DFT results

formula; symmetry; system; observed; functional; remark; result
Hf3VAlSi3; Pm, no. 6; [010] axis strained uniaxially by +3.6%; -; DFT-PBEsol; -; "first-shell V bond distance (max.) 2.756 Å; mean transverse normal strain -1.105 %"
ordered ScTa0.5Nb0.5O4; P2, no. 3; ordering with P2 symmetry, 75% of pairs unlike; -; WC; -; calculated energy gap 3.67 eV
BaY2Zr; P-6m2, no. 187; [1-100] axis strained uniaxially by +1%; -; PET-MAD-S 1.6 (machine-learned potential); -; average volume per atom 34.2 Å³ per atom
S; P3221; -; S (Fddd): volume = 25.52 Å³/atom (diffraction); DFT-r2SCAN; doubtful: it relaxed to a cell whose proportions differ from the given one's by over 8%; average volume per atom 27.4 Å³ per atom
Ni3TeO6; R3, no. 146; non-spin-polarized; -; DFT-PBE; doubtful: it includes the strain energy of another functional's geometry; relative energy E_rel (FM-initialized state taken as zero) 255.5 meV per Ni atom
ordered Cs0.5K0.5Au; P4/mmm, no. 123; -; -; PBEsol+D3(BJ); -; calculated min. direct gap 1.360 eV
rhombohedral In2O3; -; [11-20] axis strained uniaxially by +0.75%; unstrained In2O3 (R-3c): volume = 12.61 Å³/atom (diffraction); DFT-PBEsol; -; average volume per atom 12.8 Å³ per atom
ordered Cd0.2Zn0.8S0.6Se0.4; R3m, no. 160; -; -; DFT-PBEsol; -; bulk modulus K 68 GPa
KBiTi2O6; Fm-3m; -; -; DFT-PBE; -; ΔHf -2.32 eV atom⁻¹
ordered Sn0.125Si0.375Ge0.5; P-43m, no. 215; -; -; revTPSS; -; average volume per atom 23.2 Å³ per atom
WSiC2; P63mc, no. 186; -; -; DFT-PBE; -; ΔHf 0.27 eV atom⁻¹
ordered K0.5Li0.5TaO3; R3, no. 146; -; -; DFT-PBEsol; -; average volume per atom 15.1 Å³ per atom
InTe; -; 2D sheet; -; DFT (LDA); -; ionization energy 5.55 eV
Y3In2N5; R-3m, no. 166; -; -; DFT-PBE; -; "lowest ω_opt(Γ) (< 0 if imaginary) 65.46 cm⁻¹; average high-frequency dielectric constant 9.069; isotropically averaged refractive index n(λ → ∞) 3.011"
WMo2N3; P63/mmc, no. 194; -1.6% biaxial strain parallel to (0001); -; WC; -; N(E) within ~0.4 eV of EF 0.458 states/eV per atom
SnCdSe2; -; 2D sheet, uniaxial strain of +1.5% parallel to the shortest primitive vector; -; HSE06@PBE; -; calculated energy gap 1.93 eV
PbTiBr6; -; sheet; -; GLLB-SC; -; hole effective mass mh* harmonically averaged over directions 1.205 m0
ω-Mo; -; -; Mo (cubic, Im-3m): density = 10.2 g/cm³; DFT (LDA); -; "density 10.34 g/cm3; mean NN distance 2.520 Å; cell length a 4.603 Å; unit-cell edge length c 2.520 Å; closest interatomic contact involving molybdenum 2.520 Å"
Au2PbPSb; Amm2, no. 38; [010] axis strained uniaxially by +2.4%; -; DFT-PBEsol; -; "N(E) within ~0.2 eV of EF 0.360 states/eV per atom; E_strained − E_unstrained 3.033 meV atom⁻¹; uniaxial stress (tension positive) 1.544 GPa"
gahnite (ZnAl2O4); -; +1.2% biaxial strain parallel to (001); -; DFT-PBEsol; -; CBM effective mass 0.34 m0
MoSeTe; R3m, no. 160; -; -; SevenNet-0+D3(BJ) (machine-learned potential); without LO-TO splitting; maximum zone-center phonon frequency (no LO-TO splitting) 280 cm⁻¹
ordered Hf0.25Zr0.75O2; I-42m, no. 121; +0.8% biaxial strain parallel to (110); -; DFT-PBE; -; "cell length a 5.116 Å; unit-cell edge length c 10.62 Å; density 6.935 g/cm3; mean NN distance 2.067 Å; minimum distance from Hf to its nearest neighbors 2.052 Å; first-shell Hf bond distance (max.) 2.064 Å"
ordered Mg0.5Hg0.5WO4; P2, no. 3; -; -; DFT-PBEsol; -; average of the 6 shortest interatomic distances from the Hg site 2.303 Å
PtAl3; P4/mmm, no. 123; in the CuAl3 lattice; -; DFT-PBE; without LO-TO splitting; maximum zone-center phonon frequency (no LO-TO splitting) 318 cm⁻¹
Ti2NbMoN4; P3m1; -0.5% uniaxial strain along [1-100]; -; SevenNet-l3i5 (machine-learned potential); -; "E_strained − E_unstrained 0.290 meV atom⁻¹; uniaxial stress (tension positive) -1.785 GPa"
SrCuZnGe2; I-4m2, no. 119; (001) biaxial strain, ε∥ = +1.5%, ε⊥ = 0; -; DFT-PBEsol; doubtful; average in-plane normal stress (+ tensile, − compressive) 2.565 GPa
CoNi3; R-3m, no. 166; [0001] axis strained uniaxially by -1.5%; -; DFT-PBEsol; -; "cell length a 2.452 Å; unit-cell edge length c 23.69 Å; density 9.490 g/cm3; mean NN distance 2.424 Å; minimum distance from Co to its nearest neighbors 2.419 Å; first-shell Co bond distance (max.) 2.452 Å"
WRuIrCo; Pmmm; -1.5% uniaxial strain along [100]; -; optB88-vdW; without LO-TO splitting; maximum zone-center phonon frequency (no LO-TO splitting) 231 cm⁻¹
ScGaAlN3; I4mm, no. 107; -1% biaxial strain parallel to (001); -; DFT-HSE06; -; calculated energy gap 1.94 eV
ordered Ba0.5Sr0.25Ca0.25TiO3; I4/mmm, no. 139; -2% biaxial strain parallel to (110); -; rigid-ion Morse (force field); -; average volume per atom 11.9 Å³ per atom
Ge2BiSb3Se8; Pm, no. 6; -; -; DFT-PBEsol; -; first-shell ⟨d⟩ at the Se site 3.043 Å
ordered Mg0.5Zn0.5SiO3; R3, no. 146; [11-20] axis strained uniaxially by -2.4%; -; DFT-HSE06; -; calculated energy gap 6.74 eV